Calculated properties

Formula; Space group; System; Functional; Remark; Bulk modulus [GPa]; measured
ZnTe; F-43m; -; PBE; -; 45; bulk modulus = 51 GPa
cubic elemental lead; Fm-3m, #225; -; PET-OMat-S (machine-learned potential); -; 41; bulk modulus = 41 GPa
orthorhombic MoW₂Se₉; Cmmm, #65; -; PET-OMAD-S (machine-learned potential); -; 61; -
rhombohedral Ru₄PbSi₃; R3, #146; -; PBEsol; -; 194; -
cubic MnZn₃; Pm-3m, #221; -; PBEsol; not the ground state; 103; -
hexagonal Ga₂TeSe; P-6m2, #187; -; PET-OMat-S+D3(BJ) (machine-learned potential); -; 29; -
InGaAlAs3; P3m1; -; PBE; -; 58; -
Cs2Te; Fm-3m; -; r²SCAN+D4; -; 12; -
tetragonal TaWCo₆; P4/mmm, #123; -; PET-OMat-S (machine-learned potential); -; 234; -
Hf3CrN4; Pm-3m; on the lattice of Hf3TiN4; SevenNet-l3i5 (machine-learned potential); -; 232; -
monoclinic SrAg₄CdO₄; C2, #5; -; MACE-MPA-0 (machine-learned potential); -; 33; -
orthorhombic Ni₃Ru₂Al₃; Pmm2, #25; -; PET-OMat-S (machine-learned potential); -; 184; -
trigonal CdHgSSe; P3m1, #156; -; Stillinger-Weber (force field); -; 59; -
Ni7Al2Ga2; P-6m2; -; PET-OMat-S (machine-learned potential); -; 153; -
tetragonal Na₂TaNbO₆; P4/mmm, #123; -; PBEsol; -; 201; -
In4Se3S; P3m1; -; PET-MAD-S 1.6+D3(BJ) (machine-learned potential); -; 30; -